Computed values

* Cd2 Mn1 Rh1 (Fm-3m, #225): TPSS D(E) averaged from about 0.2 eV below to about 0.2 eV above E_F 0.641 states/eV per atom, average band velocity magnitude at E_F 5.158 10⁵ m/s, spin polarization near the Fermi level -25.79 %, largest on-site spin moment 4.039 μB
* Cr1 N4 Nb3 (Imm2, #44), under 6 GPa: PET-MAD-S 1.6 (machine-learned potential) atomic volume 10.0 Å³ per atom
* Hf1 S1 Se1 (P-3m1, #164), under 8 GPa: PET-OMat-S+D3(BJ) (machine-learned potential) atomic volume 19.9 Å³ per atom
* N8 Pb3 Si3 (R-3m, #166): PET-MAD-S 1.6 (machine-learned potential) K_0 194 GPa
* GeSi3O8 (Cmmm), +3.38% shear strain between [010] and [001]: HSE06@PBE calculated E_g^dir 5.904 eV
* B1 In1 N4 Sc2 (P3m1, #156): PBE atomic volume 13.1 Å³ per atom
* PbPN3 (Amm2), on the lattice of MoPN3: PBE D(E) averaged from about 0.2 eV below to about 0.2 eV above E_F 0.028 states/eV per atom
* ordered NiP0.5As0.5 (C2/m, #12), +2.4% biaxial strain parallel to (100): PBEsol a-axis lattice constant 11.32 angstrom, lattice parameter b 3.574 angstrom, unit-cell edge length c 6.203 angstrom, mass density 6.944 g/cc, mean nearest-neighbour distance 2.306 angstrom, shortest Ni–X distance (X in the first shell) 2.251 angstrom
* LiNbO3-type MgSiO3, uniaxial ε_[0001] = +3%, ε_⊥ = 0: PBEsol calculated E_g^dir 4.665 eV [experiment: unstrained MgSiO3 (enstatite, Pbca): band gap 8.8 eV (300 K, normal-incidence specular reflectance)]
* Hf1 N3 Nb1 Ti1 (P3m1, #156): SCAN D(E) averaged from about 0.2 eV below to about 0.2 eV above E_F 0.376 states/eV per atom
* As4 Ba1 Ni2 (Fddd, #70): PBE largest on-site spin moment 0.000 μB
* Ga1 In1 O3 (R3m, #160): SevenNet-0+D3(BJ) (machine-learned potential) atomic volume 11.8 Å³ per atom [experiment: Ga1 In1 O3 (P63/mmc): volume 11.42 Å³/atom (diffraction)]
* CuInSSe (Pmm2), -1.5% uniaxial strain along [100]: PBE calculated energy band gap 0.00 eV [experiment: unstrained CuInSSe (alloy, I-42d): band gap 1.2 eV]
* Li1 Nb1 S3 (R-3c, #167), under 16 GPa: PBEsol calculated energy band gap 0.00 eV
* ordered Zr0.5Ti0.5O2 (P-4m2, #115): HSE06 calculated E_g^dir 4.128 eV [experiment: Zr0.5Ti0.5O2 (alloy, Pbcn): band gap 3.65 eV (diffuse reflectance at room temperature)]
* hexagonal close-packed Ni: LDA D(E) averaged from about 0.2 eV below to about 0.2 eV above E_F 1.898 states/eV per atom, spin polarization near the Fermi level -82.91 %, largest on-site spin moment 0.624 μB, total energy with respect to the face-centered cubic phase 27.88 meV per atom [experiment: Ni (fcc, Fm-3m): ordered moment 0.6 μB (for Ni, 0 K, neutron diffraction)]
* wurtzite CdSe (P63mc, #186), +1% [0001] uniaxial strain: PBEsol+D3(BJ) (remark: without LO-TO splitting) ω_max(Γ) 202 cm^-1
* GaAlO3 (R32): HSE06@PBE calculated E_g^dir 5.968 eV [experiment: GaAlO3 (alloy, R-3c): band gap 6.45 eV (film, XPS energy-loss onset)]
* F6 Fe1 K1 Zn1 (Imma, #74): r2SCAN magnetization M 0.00 μB per atom
* Au1 Th1 (Cmcm, #63): PBEsol D(E) averaged from about 0.2 eV below to about 0.2 eV above E_F 1.066 states/eV per atom, average band velocity magnitude at E_F 3.294 10⁵ m/s
* stishovite (SiO2) (P42/mnm), +6.75% shear strain between [001] and [110]: LDA mean nearest-neighbour distance 1.741 angstrom, shortest O–X distance (X in the first shell) 1.718 angstrom, maximum distance from O to its first-shell neighbors 1.811 angstrom
* Co1 Fe1 Ni1 Pt1 (P4/mmm, #123): MACE-MPA-0 (machine-learned potential) formation enthalpy -0.09 eV/atom
* In7N2P3As2 (Cm), -1% biaxial strain in the (010) plane: GFN1-xTB (tight binding) total energy per atom referenced to zero strain 1.337 meV per atom, average in-plane stress (tensile positive) -0.918 GPa
* Co2 Ni2 Sr3 Zr3 (Cm, #8), -0.5% biaxial strain parallel to (100): PBEsol maximum distance from Sr to its first-shell neighbors 3.250 angstrom, out-of-plane strain normal to (100) 0.290 %
* Ag2TaNbO6 (R3), +3% biaxial strain in the (0001) plane: PBEsol a-axis lattice constant 5.643 angstrom, unit-cell edge length c 13.39 angstrom, mass density 7.899 g/cc, mean nearest-neighbour distance 2.030 angstrom, shortest Ag–X distance (X in the first shell) 2.469 angstrom, maximum distance from Ag to its first-shell neighbors 2.481 angstrom
* ordered CdS0.8Se0.2 (Immm, #71), with the lattice vectors of Sn5S4Se: PBE (remark: doubtful) D(E) averaged from about 0.2 eV below to about 0.2 eV above E_F 0.094 states/eV per atom
* C1 Ge1 (P3m1, #156), (0001) plane strained biaxially by -4.5%, remaining dimensions unchanged: PBEsol static relative permittivity 10.4
* 8H-SiC (P63mc, #186), +2% biaxial strain parallel to (0001): HSE06@PBE calculated E_g^dir 3.883 eV [experiment: unstrained SiC (cubic, F-43m): smallest direct gap 6.0 eV (300 K)]
* Co1 Ir1 (R-3m, #166): LDA (remark: not the ground state) atomic volume 12.1 Å³ per atom
* ordered MoSe0.5Te1.5 (P21/m, #11), [001], [010] shear strain component = +3.38%: vdW-DF-cx D(E) averaged from about 0.4 eV below to about 0.4 eV above E_F 0.359 states/eV per atom
* Mn1 O3 Sr1 (I4/mcm, #140): PBE formation enthalpy -2.28 eV/atom
* InFeO3 (Pm-3m): SevenNet-0 (machine-learned potential) arithmetic mean of the Voigt and Reuss shear moduli 38.36 GPa, Young's modulus (Voigt–Reuss–Hill average) 104.3 GPa, C11 158.5 GPa, C12 106.7 GPa, C44 49.90 GPa, ν_H 0.360